Compound  Space group  Case  Theory  Result  observed
Po$_2$Bi$_2$S  -  free-standing 2D crystal, two layers, turned 180°, Po over Po  HSE06+D3  computed electronic band gap 0.85 eV  -
LaFI2  -  sheet  HSE06+D3  computed electronic band gap 3.84 eV  -
La$_2$FeRuAl$_6$  P4/mmm  2 + 2 superlattice  GGA-PBEsol  E$_{form}$ -0.45 eV/atom  -
ScCoBC  Pmm2  1 + 1 superlattice  GGA-PBEsol  Debye temperature from elastic constants 568.1 K  -
LaCePt$_8$  P4/mmm  1 + 1 superlattice  SevenNet-l3i5 (machine-learned potential)  Hill shear modulus 29.51 GPa; modulus of elasticity (Hill average) 83.54 GPa; Poisson's ratio (Hill) 0.415; longitudinal wave speed c$_L$ in a polycrystal 3.600 km s⁻¹; transverse wave speed c$_T$ in a polycrystalline solid 1.369 km s⁻¹; Debye temperature from elastic constants 172.1 K  -
HfZr$_2$Rh$_3$  Immm  -  GGA-PBEsol  near-Fermi-level density of states (DOS, window half-width ≈ 0.4 eV) 0.517 states/eV per atom  -
SnS  P2$_1$/m  -  rev-vdW-DF2  V/N 24.2 Å³ per atom  SnS (Pnma): volume 24.31 Å³/atom (diffraction)
AgCO$_3$  R-3c  -  SevenNet-l3i5 (machine-learned potential)  E$_{form}$ -0.85 eV/atom  -